{"formula": "WMnP2Br2", "sg": "P-6m2", "case": "fixed WMoP2Br2 cell", "xc": "PBEsol", "magnetic moment [Bohr magnetons per atom]": 0.73}
{"formula": "ordered InSe0.5S0.5", "sg": "P-6m2", "xc": "HSE06@PBE", "calculated Eg (direct) [eV]": 1.171}
{"formula": "ordered ZnS0.5Te0.5", "sg": "P-4m2", "xc": "PBE", "electron band mass [m0]": 0.11}
{"formula": "ordered Ba0.5Ca0.5RuO3", "sg": "P4/mmm", "xc": "MACE-MPA-0 (machine-learned potential)", "atomic volume [A^3/atom]": 12.8}
{"formula": "A15 Mo3Ga", "sg": "Pm-3n", "xc": "r²SCAN", "DOS near EF (about ±0.2 eV) [states/eV per atom]": 0.439}
{"formula": "GaB5N4P2", "sg": "Cm", "case": "at 1 GPa", "xc": "PBE+D3(BJ)", "maximum first-shell Ga–neighbour separation r_max [angstrom]": 1.896, "relative volume change [%]": -4.383}
{"formula": "iron nickel oxide FeNiO2", "sg": "P3m1", "xc": "revPBE", "remark": "doubtful: it includes the strain energy of another functional's geometry", "formation energy [eV atom⁻¹]": -0.54}
{"formula": "ordered Sn0.125Si0.875", "sg": "I-42m", "xc": "r2SCAN+rVV10", "electron band mass [m0]": 0.26}
{"formula": "Zn3SSe2", "sg": "Cmc21", "xc": "r²SCAN", "atomic volume [A^3/atom]": 21.6}
{"formula": "platinum cobalt nickel silicide PtCoNiSi6", "sg": "I4mm", "xc": "r²SCAN", "DOS near EF (about ±0.2 eV) [states/eV per atom]": 0.133}
{"formula": "ScBiO2Te", "sg": "I4mm", "xc": "MACE-MPA-0 (machine-learned potential)", "second-order elastic constant C44 [GPa]": 10.95, "Poisson's ratio (Voigt–Reuss–Hill average)": 0.348, "isotropic aggregate VP [km s⁻¹]": 3.934, "aggregate shear-wave velocity VS [km s⁻¹]": 1.899, "Debye temperature from elastic constants [K]": 240.0}
{"formula": "Sn6S3Se2Te", "sg": "P2/m", "xc": "PET-OMat-S (machine-learned potential)", "formation energy [eV atom⁻¹]": -0.37}
{"formula": "Zn4InScO7", "sg": "P63/mmc", "case": "+3% biaxial strain in the (0001) plane, other dimensions held", "xc": "r²SCAN", "mean nearest-neighbor separation [angstrom]": 2.018, "shortest bond length from Zn to its first coordination sphere [angstrom]": 1.979, "maximum first-shell Zn–neighbour separation r_max [angstrom]": 2.077}
{"formula": "ordered Zr0.4Ti0.6N", "sg": "R-3m", "case": "[1-100] axis strained by +2%, remaining dimensions unchanged", "xc": "PBE", "mean nearest-neighbor separation [angstrom]": 2.186, "shortest bond length from Zr to its first coordination sphere [angstrom]": 2.264, "maximum first-shell Zr–neighbour separation r_max [angstrom]": 2.282}
{"formula": "Si5Ge7", "sg": "Cm", "xc": "GFN1-xTB (tight binding)", "atomic volume [A^3/atom]": 23.2}
{"formula": "lead metagermanate (PbGeO3)", "sg": "Pm-3m", "case": "+1% strain applied along the [001] axis", "xc": "SCAN", "atomic volume [A^3/atom]": 11.3, "measured": "unstrained PbGeO3 (R-3): volume 17.08 Å³/atom (293 K, diffraction)"}